DFT results

Task: estimate the r2SCAN+D3(BJ) result for Zr₂S₂TeSe (space group Pmc2₁).
Answer: theoretical band gap E_g 0.0 eV

Task: estimate the LDA result for Zn₂SeTe (space group R3m).
Answer: theoretical band gap E_g 0.6 eV
As measured, ZnSe0.5Te0.5 (alloy, F-43m) has a band gap of 2.12 eV.

Task: estimate the evGW@r2SCAN result for Y₃AlTe₆ (space group R3̄) (at 2 GPa).
Answer: theoretical band gap E_g 1.2 eV

Q: What does r²SCAN give for NaLaZr2O6 (space group R3)?
A: The theoretical band gap E_g is 4.5 eV.

Task: estimate the HSE result for La₂Ni₁₇ (space group R3̄m).
Answer: theoretical band gap E_g 0.0 eV

Q: What does r²SCAN give for Ca₃SiO (space group Imma)?
A: The theoretical band gap E_g is 0.3 eV.
Experimentally, it has a band gap of 0.87 eV (powder, diffuse reflectance).

Q: What does HSE give for Mn2Fe3Co2 (space group Cm) (+5.4% shear strain between [010] and [001])?
A: The theoretical band gap E_g is 0.0 eV.

Q: What does HSE give for Ag5Se2Cl (space group C2/m) (+2.4% biaxial strain in the (001) plane, other dimensions held)?
A: The theoretical band gap E_g is 1.5 eV.

Q: What does SCAN give for RbLi3S2 (space group C2/m) (+2.25% biaxial strain in the (100) plane)?
A: The theoretical band gap E_g is 3.6 eV.

Q: What does HSE06+D3(BJ) give for C₄Cl₆ (space group C2/m)?
A: The theoretical band gap E_g is 5.5 eV.

Q: What does HISS give for Zr₃Pt₄Sb₄ (space group I4̄2m)?
A: The theoretical band gap E_g is 1.7 eV.

Q: What does HSE06+D3 give for Ga₈Te₅Se₃ (space group Pm) (Pm order with 53% unlike pairs)?
A: The theoretical band gap E_g is 1.2 eV.

Task: estimate the HSE result for Th3P4-type trihafnium tetranitride (-3% biaxial strain in the (110) plane).
Answer: theoretical band gap E_g 1.9 eV
In the lab, unstrained Hf3N4 (cubic Th3P4 type, I-43d) shows a band gap of 1.8 eV (nearly direct; spectroscopy combined with theory, soft X-ray spectroscopy).

Task: estimate the r²SCAN result for AuTlI4 (space group C2/m).
Answer: theoretical band gap E_g 0.5 eV

Task: estimate the LDA result for NbW₃Se₆Te₂ (space group P6̄m2) (+0.8% uniaxial strain along [1-100]).
Answer: theoretical band gap E_g 0.0 eV

Task: estimate the DSH result for scheelite-type ScVO4 (space group I41/a).
Answer: theoretical band gap E_g 5.0 eV
When ScVO4 (I41/amd) is measured, the optical gap is 3.49 eV (77 K, lowest band of the luminescence excitation spectrum).

Q: What does rev-vdW-DF2 give for CdSn2O2I2 (space group C2/m) (on the lattice of CdSn2O2Br2)?
A: The theoretical band gap E_g is 1.3 eV.

Q: What does HSE give for Nb₄Ni₃Rh (space group Pmmm)?
A: The theoretical band gap E_g is 0.0 eV.

Q: What does HISS give for NiCu4Ag4 (space group I4/mmm)?
A: The theoretical band gap E_g is 0.0 eV.

Q: What does HSE give for KIrTe2 (space group R-3m)?
A: The theoretical band gap E_g is 1.5 eV.

Task: estimate the GGA-PBEsol result for Rb₃TcH₆ (space group Fm3̄m).
Answer: theoretical band gap E_g 0.0 eV

Q: What does HSEsol give for europium diselenide (space group P4/nmm) (on the lattice of LaSe2)?
A: The theoretical band gap E_g is 0.0 eV.

Q: What does GGA-PBEsol give for Zr₂ScN (space group P6₃/mmc)?
A: The theoretical band gap E_g is 0.0 eV.

Task: estimate the r2SCAN+rVV10 result for Ta₆Te₃S (space group Amm2) (at 6 GPa).
Answer: theoretical band gap E_g 0.0 eV